Computed values

## beta-manganese pyrovanadate, (010) slab, film thickness 12.8 Å
r2SCAN+rVV10 results
net magnetic moment μ: 0.91 μB per atom

## CoPd in P6̄m2
GGA-PBEsol results
net magnetic moment μ: 1.12 μB per atom
lab value: CoPd (alloy, Fm-3m): saturation moment per atom 1.165 μB (magnetic induction)

## Co₂PtCu in Pmmm, (110) slab, film thickness 6.3 Å
GGA-PBEsol results
net magnetic moment μ: 0.99 μB per atom

## Ti₃Cr₂N₅ in C2/m
WC results
net magnetic moment μ: 0.38 μB per atom

## FeCoPtNi in P4mm, (110) slab, film thickness 5.5 Å
r²SCAN results
net magnetic moment μ: 1.55 μB per atom

## Fe₂CoNi in Cmcm
r²SCAN results
net magnetic moment μ: 2.09 μB per atom

## CrI₂Cl, nanosheet
revPBE results
net magnetic moment μ: 0.75 μB per atom

## MnFeB₂, slab model of the (100) surface, thickness: approx. 7 Å, indexing: ordered cell, substitution: Ru for outermost Fe
GGA-PBEsol results
net magnetic moment μ: 0.76 μB per atom

## FeNi₂ in P2/m, (001) slab, film thickness 6.0 Å
optB88-vdW results
net magnetic moment μ: 1.39 μB per atom

## MnFePdNi in Ama2
GGA-PBE results
net magnetic moment μ: 1.89 μB per atom

## ordered Zr₀.₅Ti₀.₅Cu in P4/mmm
GGA-PBE results
net magnetic moment μ: 0.23 μB per atom

## NiClBr in R3m
DFT-LDA results
net magnetic moment μ: 0.67 μB per atom

## Sr₂HfRuO₆ in I4/m, (100) slab, film thickness 11.4 Å
GGA-PBE results
net magnetic moment μ: 0.20 μB per atom

## CsCl-type NiMn
GGA-PBEsol results
net magnetic moment μ: 2.15 μB per atom

## Ruddlesden-Popper Sr₂MnO₄, (001) slab, film thickness 12.5 Å
AM05 results
remark: not the ground state
net magnetic moment μ: 0.43 μB per atom

## VSnS₂Se₂ in C2/m, nanosheet, layer count 1
vdW-DF2 results
net magnetic moment μ: 0.16 μB per atom

## ordered FeGe₀.₅Si₀.₅ in P6̄m2
GGA-PBEsol results
net magnetic moment μ: 0.57 μB per atom
lab value: FeGe0.5Si0.5 (alloy, cubic FeSi type, P213): saturation moment per atom 0.1 μB (polycrystal, 5 K, spontaneous moment, SQUID magnetometry)

## MnSnGe in P4/nmm, (100) slab, film thickness 4.3 Å
WC results
remark: not the ground state
net magnetic moment μ: 1.19 μB per atom

## L10 NiFe in P4/mmm, (110) surface, 3.6 Å film
GGA-PBE results
net magnetic moment μ: 1.81 μB per atom

## La₄Ru₂MnFeSi₄ in I4̄2m
GGA-PBE results
net magnetic moment μ: 0.20 μB per atom

## Ta₃CrTe₄Se₄, nanosheet
HSE results
remark: not the ground state
net magnetic moment μ: 0.20 μB per atom

## rock-salt nickel monoxide
HSE results
remark: not the ground state
net magnetic moment μ: 1.00 μB per atom

## MnCoAl2 in P4/mmm, (110) surface, 5.9 Å film
GGA-PBEsol results
net magnetic moment μ: 0.80 μB per atom

## L12 Pt3Mn in Pm-3m
RPBE results
net magnetic moment μ: 1.08 μB per atom
lab value: saturation moment per atom 1.01 μB

## nickel, (111) slab, film thickness 16.3 Å
WC results
net magnetic moment μ: 0.65 μB per atom

## L12 Pd₃Fe in Pm3̄m, (111) slab, film thickness 6.6 Å
r²SCAN results
net magnetic moment μ: 1.08 μB per atom

## Co₂PtAl in I4/mmm, (100) slab, film thickness 9.1 Å
GGA-PBEsol results
net magnetic moment μ: 0.69 μB per atom

## FeRu in Fd3̄m, (001) slab, film thickness 5.5 Å
GGA-PBEsol results
remark: not the ground state
net magnetic moment μ: 1.12 μB per atom

## FeCo3Si4 in R3
GGA-PBEsol results
net magnetic moment μ: 0.11 μB per atom

## Ti2CrN3 in Immm, (001) surface, 8.8 Å film
GGA-PBEsol results
net magnetic moment μ: 0.34 μB per atom

## Co2B in I4/mcm, (101) surface, 4.8 Å film
DFT-LDA results
net magnetic moment μ: 0.65 μB per atom

## CoNi₃O₆ in R3
GGA-PBE results
net magnetic moment μ: 0.30 μB per atom